Simulation summary

1. stannite-type CZGeS, chromium substitutional on copper (Cr_Cu), on 1 of 10 sublattice sites: r2SCAN+rVV10 substitution energy 0.42 eV
2. AlGe₃Pt₄Sr₂ (#115), silicon substitutional on germanium (Si_Ge) (4-fold site), on 1 of 12 sublattice sites: HSE06 substitution energy -0.23 eV
3. As₂Pd₇Te₂Zn (#139): LDA density of states within about 0.4 eV of the Fermi level 0.420 states/eV per atom
4. NbNi₂Si₂ (#139), neutral niobium on the nickel site (Nb_Ni), supercell of 25 atoms: PBEsol density of states within about 0.4 eV of the Fermi level 0.502 states/eV per atom
5. FePt₂Ti (#139): LDA (remark: doubtful: it includes the strain energy of another functional's geometry) energy of formation -0.67 eV per atom
6. Na₁₀OPd₅S₉ (#1), pair in the far arrangement: r2SCAN (remark: doubtful: the reference from which the result counts may be unsound) interaction energy of the pair (negative for attraction) -0.091 eV
7. Mo₈Ru (#139): PET-OMAD-S (machine-learned potential) energy of formation 0.07 eV per atom
8. BaBiFMg (#129): HSE06 energy of formation -2.02 eV per atom
9. Ga2S3 (Cmc21): mBEEF (remark: doubtful: it includes the strain energy of another functional's geometry) energy of formation -0.66 eV per atom [expt.: Ga2S3 (Cc): formation enthalpy -516 kJ/mol, or -1.07 eV/atom (298 K, thermochemical tables)]
10. MnCr2Co6Ge3 (C2/m): PBEsol density of states within about 0.4 eV of the Fermi level 0.631 states/eV per atom, spin polarisation near the Fermi level 65.73 %, largest spin moment on one atom 2.878 μB, energy of mixing from MnCo2Ge and CrCo2Ge in the P4/mmm structure 3.166 meV/atom
11. CuHf₄Pd (#123), (110) surface plane, 11.2 Å thick film: HSE06 density of states within about 0.2 eV of the Fermi level 0.531 states/eV per atom
12. AgCu8 (R-3), (0001) surface, 12.5 Å film: HSE06 (remark: doubtful: it includes the strain energy of another functional's geometry) surface energy 1.38 J/m²
13. Ca₂Pt₃Si₄Ti (#115), neutral vacancy on the silicon sublattice (V_Si) (site 2 of 3), 40 atoms per supercell, pure elements as reference: r2SCAN defect formation energy 1.29 eV
14. Ca₄O₅S₃Sn₂ (#6): PBEsol mean electron mass 0.31 electron masses
15. InGa4Al3Se8 (P3m1), neutral In-on-Al antisite (site 3 of 3), 64-atom cell: DD-RSH-CAM calculated widest gap near the Fermi level 2.210 eV, calculated gap between filled and empty levels 2.210 eV
16. Al₂Li₂SeTe₃ (#5): MACE-MPA-0+D3(BJ) (machine-learned potential) bulk modulus 38 GPa
17. FeBi2F8 (C2/m), (010) surface, 3.7 Å film: r2SCAN+rVV10 electron affinity 3.23 eV
18. CoMg4 (Pm-3m): LAK volume 22.1 Å³ per atom
19. In₅RbS₈ (#12), arsenic substitutional on sulfur (As_S) (site 4 of 4), on 1 of 16 sublattice sites: PBEsol calculated widest gap near the Fermi level 0.313 eV, calculated gap between filled and empty levels 0.000 eV
20. AsInTeZn (#160): PBEsol lowest optical phonon at the zone centre (negative if imaginary) 40.21 cm⁻¹
21. MgCdSeTe (Cc): r2SCAN+D3(BJ)-ATM mean electron mass 0.17 electron masses
22. AlSe₂Y₃ (#71), (001) surface plane, 12.7 Å thick film: r2SCAN mean distance to the nearest neighbour 2.874 Å, distance between the film's outermost nuclei 10.80 Å, shortest distance between two atoms 2.845 Å
23. AsInS₃, neutral arsenic on the sulfur site (As_S) (next to 2 As and 1 In) in a sheet, 20 atoms per supercell, pure elements as reference: PBEsol defect formation energy 1.29 eV
24. Ru₃Sn₇ (#229), indium substitutional on tin (In_Sn) (4-fold site), 7.14% In doping: HSE06 calculated gap between filled and empty levels 0.000 eV
25. BaPd2Sb2 (P4/nmm), (100) surface, 4.7 Å film: HSE06 density of states within about 0.2 eV of the Fermi level 0.341 states/eV per atom
26. CaSn₂Te₃, slab model of the (001) surface, slab thickness ca. 13 Å, Miller indices {110} in the underlying cubic lattice, Se substitution at the outermost Te positions: HSE06 calculated smallest direct gap 1.133 eV
27. AuBa₂Mg (#160), (11-20) surface plane, 14.2 Å thick film: r2SCAN+SOC density of states within about 0.2 eV of the Fermi level 0.895 states/eV per atom
28. AlN₂Y (#33): r2SCAN+D3(BJ)-ATM calculated smallest direct gap 2.858 eV
29. Cu₈Fe (#139), (001) surface plane, 7.1 Å thick film: HSE06 (remark: not the ground state) calculated band gap 0.00 eV
30. Cu2TeCl6 (R-3): SevenNet-0+D3(BJ) (machine-learned potential) shear modulus (Hill average) 6.97 GPa, Young's modulus (Hill average) 18.46 GPa, elastic constant C11 31.64 GPa, elastic constant C12 17.77 GPa, elastic constant C13 9.53 GPa, elastic constant C33 24.58 GPa
31. Tm2Si2O7 (C2/m), (110) surface, 5.3 Å film: PBEsol (remark: not the ground state) surface energy 1.06 J/m²
32. Cu4GaP10 (R3m), neutral Cu vacancy (6-fold site), 30-atom cell, from the pure elements: PBEsol defect formation energy 1.75 eV